Calculated properties

compound	space group	system	experiment	theory	result
C30H15IN9	P1	P = 4 GPa	C30H15IN9 (P1): a = 7.168, b = 7.629, c = 13.68 Å (single crystal, 293 K, single-crystal X-ray diffraction, on the paper's own axes)	rVV10	a 6.427 Å; length of lattice vector b 6.999 Å; unit-cell parameter c 13.46 Å; ρ_calc 1.919 g cm⁻³; average nearest-neighbor distance 1.185 Å; shortest center-to-vertex distance in the I coordination polyhedron 2.090 Å
MgMnGe	P4/nmm	-	a = 3.97, c = 6.552 Å (diffraction)	PBEsol	a 3.828 Å; unit-cell parameter c 6.444 Å; ρ_calc 5.340 g cm⁻³; average nearest-neighbor distance 2.556 Å
Ag1 Ba2 Li1 P2	P-6m2	-	-	PBEsol	a 4.459 Å; unit-cell parameter c 8.729 Å; ρ_calc 4.987 g cm⁻³; average nearest-neighbor distance 2.838 Å
S1 Sc2	P6_3mc	-	-	r2SCAN	a 3.542 Å; unit-cell parameter c 11.48 Å; ρ_calc 3.248 g cm⁻³; average nearest-neighbor distance 2.559 Å
CH3F2NOS	P-1	P = 1 GPa	CH3F2NOS (P-1): a = 5.22, b = 6.383, c = 7.041 Å (single crystal, 140 K, single-crystal X-ray diffraction, on the paper's own axes)	r2SCAN+D3(BJ)	a 4.939 Å; length of lattice vector b 6.080 Å; unit-cell parameter c 6.749 Å; ρ_calc 2.069 g cm⁻³; average nearest-neighbor distance 1.309 Å; shortest center-to-vertex distance in the O coordination polyhedron 1.415 Å
C4 Se6	P2_1/c	P = 1 GPa	-	rVV10	a 6.124 Å; length of lattice vector b 6.758 Å; unit-cell parameter c 10.61 Å; ρ_calc 4.101 g cm⁻³; average nearest-neighbor distance 1.762 Å; shortest center-to-vertex distance in the C coordination polyhedron 1.358 Å
C4H8N2S2	C2/c	-	-	HSE06+D3	a 12.38 Å; length of lattice vector b 4.721 Å; unit-cell parameter c 10.84 Å; ρ_calc 1.589 g cm⁻³; average nearest-neighbor distance 1.220 Å; β (conventional cell) 102.0 °
Fe3 Mn1 Si4	R3	-1.6% (0001) biaxial strain	-	PBEsol	a 6.170 Å; unit-cell parameter c 7.762 Å; ρ_calc 6.517 g cm⁻³; average nearest-neighbor distance 2.255 Å; shortest center-to-vertex distance in the Fe coordination polyhedron 2.242 Å; longest Fe–X distance (X = first-shell neighbor) 2.738 Å